Computed values

When monoclinic K2TeBr4I2 [C2/m] is calculated with DFT (LDA), the directionally averaged hole effective mass (harmonic mean) is 1.249 mₑ. We ran DFT-PBEsol on Ta2NbSiC4 [P3m1] and found that its lowest Γ-point phonon frequency excluding acoustic modes (imaginary reported as negative) is 69.34 cm^-1. We ran PET-OMat-S (machine-learned potential) on monoclinic ordered PbSe0.5S1.5 [Pm] and found that its volume per atom is 29 Å3/atom. When orthorhombic ordered W0.75Mo0.25 [Cmmm] (with the lattice vectors of W3Cr) is calculated with PBEsol+SOC, the N(E) within ~0.2 eV of EF is 0.483 states/eV per atom. When trigonal LaCoPoO6 [P312] is calculated with DFT-r2SCAN (remark: without LO-TO splitting), the maximum zone-center phonon frequency (no LO-TO splitting) is 658 cm^-1. We ran DFT-r2SCAN on tetragonal SrNiRuGe2 [I-4m2] (biaxially strained by -3% in the (001) plane) (remark: without LO-TO splitting) and found that its maximum zone-center phonon frequency (no LO-TO splitting) is 303 cm^-1. We ran DFT-PBEsol on tetragonal ordered Sc0.8In0.2N [I4/m] and found that its lowest Γ-point phonon frequency excluding acoustic modes (imaginary reported as negative) is 166.0 cm^-1, its average electronic part of the relative permittivity is 10.03, its isotropic average of the lattice thermal conductivity tensor at 300 K is 13.83 W/(m K), its lattice thermal conductivity κ⊥ (normal to c) at 300 K is 13.34 W/(m K), its lattice thermal conductivity parallel to c (300 K) is 14.82 W/(m K) and its orientation-averaged phonon thermal conductivity at 300 K for isotopically pure material is 13.85 W/(m K). When cubic MoNi2 [Fd-3m] is calculated with vdW-DF (remark: without LO-TO splitting), the maximum zone-center phonon frequency (no LO-TO splitting) is 349 cm^-1. We ran HSEsol on L12 AgCu3 [Pm-3m] and found that its bulk modulus is 133 GPa. When monoclinic Cd2Hg2ZnSe5 [Cm] (biaxially strained by +1.5% in the (001) plane) is calculated with PET-OMAD-S (machine-learned potential), the lowest Γ-point phonon frequency excluding acoustic modes (imaginary reported as negative) is 23.01 cm^-1. We ran MACE-MPA-0 (machine-learned potential) on orthorhombic TaB2 [Pmmn] and found that its Hill-averaged shear modulus GH is 165.3 GPa, its VRH-averaged elastic modulus E is 401.4 GPa, its Poisson's ratio νH in the Hill approximation is 0.214, its longitudinal sound speed in the polycrystalline material is 6.470 km s⁻¹, its transverse sound velocity vt of the polycrystalline aggregate is 3.903 km s⁻¹ and its θD from the mean sound velocity is 589.9 K. Measurements on TaB2 (P6/mmm) find a shear modulus of 228 GPa (powder), a Young's modulus of 550 GPa and a Debye temperature of 452 K (calorimetric, low temperature, acoustic modes only convention, low-temperature heat capacity). We ran DFT-PBEsol on orthorhombic ordered Mo0.5W0.5Ge2 [Cmmm] and found that its volume per atom is 15 Å3/atom. When rhombohedral V6Nb [R-3] (with the lattice vectors of Ta6Nb) is calculated with BEEF-vdW, the N(E) within ~0.2 eV of EF is 2.122 states/eV per atom. We ran PET-MAD-S 1.6 (machine-learned potential) on Pb2SiGe3 [Cm] (on the lattice of Sn2SiGe3) and found that its lowest Γ-point phonon frequency excluding acoustic modes (imaginary reported as negative) is 35.98 cm^-1. We ran HSE06+D3(BJ) on monoclinic MgAu2F8 [C2/m] (remark: without LO-TO splitting) and found that its maximum zone-center phonon frequency (no LO-TO splitting) is 639 cm^-1. When hexagonal NaGaSi [P6_3/mmc] is calculated with PET-MAD-S 1.6 (machine-learned potential), the Hill-averaged shear modulus GH is 28.38 GPa, the VRH-averaged elastic modulus E is 69.19 GPa, the second-order elastic constant C11 is 146.0 GPa, the second-order elastic constant C12 is 44.67 GPa, the second-order elastic constant C13 is 4.34 GPa and the second-order elastic constant C33 is 45.50 GPa. When rhombohedral InAsSnS [R3m] is calculated with DFT-PBEsol, the N(E) within ~0.2 eV of EF is 0.129 states/eV per atom. We ran DFT-HSE06 on rhombohedral MgLu2SnO6 [R-3] (remark: doubtful: it includes the strain energy of another functional's geometry) and found that its E_f is -2.9 eV per atom. We ran PET-OMAD-S (machine-learned potential) on hexagonal Ti4C2SnP [P-6m2] and found that its bulk modulus is 154 GPa. We ran DFT-PBEsol on MgSe [R3m] (+3% uniaxial strain along [1-100]) and found that its volume per atom is 26 Å3/atom. When monoclinic LiCu2VSe3S [Cm] is calculated with DFT-r2SCAN (remark: doubtful), the conduction-band effective mass is 2.74 mₑ. When trigonal GaPbIO6 [P312] (biaxially strained by -0.5% in the (0001) plane) is calculated with DFT-PBEsol, the static dielectric constant κ is 18. We ran DFT-HSE06 on tetragonal LaScS2 [P4/mmm] (remark: without LO-TO splitting) and found that its maximum zone-center phonon frequency (no LO-TO splitting) is 332 cm^-1. When trigonal Mg3Pb3Se5Te [P3m1] is calculated with LAK, the theoretical electronic band gap is 1.2 eV. When rhombohedral Cd4BeTe5 [R3m] (uniaxial strain ε = -1% along [0001]) is calculated with DFT-r2SCAN, the total energy per atom referenced to zero strain is 0.627 meV/atom and the axial stress under uniaxial loading (tensile positive) is -0.613 GPa. We ran DFT-r2SCAN on tetragonal Zn5Cu4 [I4/mmm] (at a pressure of 16 GPa) and found that its N(E) within ~0.2 eV of EF is 0.197 states/eV per atom. When orthorhombic MgVO3 [Cmcm] (uniaxial strain ε = -3% along [001]) is calculated with PET-OMat-S+D3(BJ) (machine-learned potential), the total energy per atom referenced to zero strain is 8.066 meV/atom and the axial stress under uniaxial loading (tensile positive) is -6.050 GPa. We ran BEEF-vdW on trigonal Mg3Pd4In2 [P-3m1] and found that its volume per atom is 18 Å3/atom. We ran DFT (LDA) on orthorhombic ordered Zr0.5Ti0.5N [Pmmn] and found that its N(E) within ~0.2 eV of EF is 0.363 states/eV per atom. When orthorhombic ordered YP0.75Sb0.25 [Cmmm] is calculated with OFR2, the E_f is -1.6 eV per atom. We ran r²SCAN+SOC on Nb6C2ON3 [Cm] and found that its N(E) within ~0.4 eV of EF is 0.147 states/eV per atom. When monoclinic CuAgSiSe3 [P2_1] is calculated with PET-OMat-S (machine-learned potential), the bulk modulus is 55 GPa.